Simulation summary

C15 HfW2 in Fd-3m; SevenNet-l3i5 (machine-learned potential); wavenumber of the lowest-lying optical phonon at the Brillouin zone centre (negative if imaginary): 93.24 cm-1
ScInS$_{3}$, freestanding sheet, at the lattice parameters of ScInSe$_{3}$; MACE-MPA-0 (machine-learned potential); wavenumber of the lowest-lying optical phonon at the Brillouin zone centre (negative if imaginary): 39.78 cm-1
Ga$_{4}$P$_{2}$AsSb in R3m; MACE-MPA-0+D3(BJ) (machine-learned potential); wavenumber of the lowest-lying optical phonon at the Brillouin zone centre (negative if imaginary): 43.26 cm-1
TiNb$_{3}$Li$_{4}$ in Im$\bar{3}$m, -3% (111) biaxial strain; DFT (PBEsol); wavenumber of the lowest-lying optical phonon at the Brillouin zone centre (negative if imaginary): 47.09 cm-1
gamma-Ge$_{3}$N$_{4}$; DFT (PBE); wavenumber of the lowest-lying optical phonon at the Brillouin zone centre (negative if imaginary): 144.4 cm-1; average ε$_{∞}$: 7.075; orientationally averaged refractive index in the long-wavelength limit: 2.660; n$_{e}$ − n$_{o}$: 0.000 [experiment: refractive index = 2.4 (Brillouin scattering combined with laser ultrasonics)]
ordered GaSn$_{0.75}$Ge$_{0.25}$ in I$\bar{4}$2m; PET-OMAD-S (machine-learned potential); wavenumber of the lowest-lying optical phonon at the Brillouin zone centre (negative if imaginary): 33.38 cm-1
CuCa2GaSe4 in I-42m; DFT (PBE); wavenumber of the lowest-lying optical phonon at the Brillouin zone centre (negative if imaginary): 50.56 cm-1
VZn2Al in P4/mmm, -3% biaxial strain in the (100) plane, other dimensions held; DFT-LDA; wavenumber of the lowest-lying optical phonon at the Brillouin zone centre (negative if imaginary): 187.9 cm-1
Hf2Mo3C5 in R-3m; PET-MAD-S 1.6 (machine-learned potential); wavenumber of the lowest-lying optical phonon at the Brillouin zone centre (negative if imaginary): 82.03 cm-1
CsKCr4As4 in C2/m; PET-OMat-S (machine-learned potential); wavenumber of the lowest-lying optical phonon at the Brillouin zone centre (negative if imaginary): 59.15 cm-1
InC in P63/mmc; CHGNet 0.3.0 (machine-learned potential); wavenumber of the lowest-lying optical phonon at the Brillouin zone centre (negative if imaginary): -113.0 cm-1
MgHg$_{5}$S$_{3}$Se$_{3}$ in P3m1; PET-MAD-S 1.6 (machine-learned potential); wavenumber of the lowest-lying optical phonon at the Brillouin zone centre (negative if imaginary): 16.31 cm-1